DFT results

Compound	Symmetry	Functional	Heat of formation [eV per atom]	experiment
chalcopyrite zinc tin diarsenide	I-42d	rVV10	-0.2	formation enthalpy -58.6 kJ/mol
dicobalt boride (Co2B)	I4/mcm	PBE	-0.2	-
rock salt scandium(III) nitride	Fm-3m	r2SCANh	-2.2	formation enthalpy -284.5 kJ/mol, or -1.474 eV/atom (single crystal, 298 K)
α-anhydrous cadmium sulfate	-	LAK	-1.6	formation enthalpy -926.17 kJ/mol (298 K)
Au3Tm	Pmmn	r2SCAN0	-0.8	-
Gd5Si3	P6_3/mcm	PBE	-0.7	-
FeSi-type rhenium monosilicide	-	rev-vdW-DF2	-0.3	formation enthalpy -52.9 kJ/mol, or -0.274 eV/atom (298 K)
L12 AuCu3	Pm-3m	PBE	0.0	formation enthalpy -29 kJ/mol (320 K)